Computed values

* tetragonal CuCd2AlSe4 in I-4: r2SCAN meta-GGA calculated band gap 0.88 eV
* triclinic Lu2ZrO5 in P-1: G0W0 with spin-orbit coupling calculated band gap 5.61 eV
* rhombohedral CaIn10O16 in R3m: HSE06 hybrid DFT calculated band gap 2.34 eV
* monoclinic Ag2MgGeSe4 in Pc: r2SCANh calculated band gap 1.77 eV
* orthorhombic La3SbN2 in Cmcm: HSE06 hybrid DFT calculated band gap 1.42 eV
* tetragonal Ag2HgSnTe4 in I-4: r2SCAN+rVV10 calculated band gap 0.07 eV
* GdPd2O4 in I41/a: r2SCAN meta-GGA calculated band gap 0.00 eV
* LiNbF6 in R-3: DD-RSH-CAM with spin-orbit coupling calculated band gap 11.69 eV
* hexagonal Ti4SnC3 in P63/mmc: r2SCAN meta-GGA calculated band gap 0.00 eV
* orthorhombic Ho6HgSe4 in Cmcm: r2SCAN+rVV10 (remark: 4f levels left out) calculated band gap 0.00 eV
* monoclinic TiSn9O20 in C2/m: r2SCAN meta-GGA calculated band gap 2.17 eV
* Ge-III: G0W0 with spin-orbit coupling calculated band gap 0.91 eV
* monoclinic Ag2CdSiTe2Se2 in C2: HSE06 hybrid DFT calculated band gap 1.59 eV
* tetragonal Sc2RhIn in P4/mmm: r2SCAN+rVV10 calculated band gap 0.00 eV
* 3R β-CuSCN in R3m: DD-r2SCANH with spin-orbit coupling calculated band gap 3.88 eV; vs experiment: band gap = 3.6 eV (beta, hexagonal (rhombohedral), powder, UV-visible absorption)
* TiSn2O4 in P42/mbc: evGW0 calculated band gap 2.61 eV; vs experiment: band gap = 1.5 eV (powder, surface photovoltage spectroscopy)
* MgUF6 in Fm-3m: r2SCAN meta-GGA calculated band gap 1.32 eV
* orthorhombic Pb2PtO4 in Pbam: r2SCANh calculated band gap 1.35 eV
* monoclinic MgGa2SnN4 in Pc: r2SCAN+rVV10 calculated band gap 1.78 eV
* FeAlSi in P4mm: r2SCAN meta-GGA calculated band gap 0.00 eV
* stannite Cu2ZnGeS4 in I-42m: DD-RSH-CAM with spin-orbit coupling calculated band gap 2.13 eV; vs experiment: band gap = 2.25 eV (stannite, 300 K, direct)
* Ba2LaAg5Se6 in C2/m: HSE06 hybrid DFT calculated band gap 2.00 eV
* monoclinic SrAgO2 in C2/m: HSE06 hybrid DFT calculated band gap 1.90 eV
* LiGe2Te3 in C2/m: HSE06 hybrid DFT calculated band gap 0.84 eV
* trigonal ZnAlON in P3m1: DD-RSH-CAM with spin-orbit coupling calculated band gap 4.95 eV
* tetragonal GdV2O4 in I41/amd: HSE06 hybrid DFT calculated band gap 0.00 eV
* tetradymite (Bi2Te2S) in R-3m: HSE06 hybrid DFT calculated band gap 0.78 eV; vs experiment: band gap = 0.22 eV (polycrystal, from the Seebeck coefficient against temperature)
* Zn2GeS4 in I-42m: r2SCAN+rVV10 calculated band gap 2.95 eV
* trigonal In2SeS in P3m1: HSE06 hybrid DFT calculated band gap 1.01 eV
* rhombohedral TlIBr2 in R-3m: DD-r2SCANH with spin-orbit coupling calculated band gap 2.87 eV
* monoclinic Ca2GaGeN in P21/m: HSE06 hybrid DFT calculated band gap 0.40 eV
* rhombohedral Co3AuSb12 in R-3: DFT-LDA calculated band gap 0.00 eV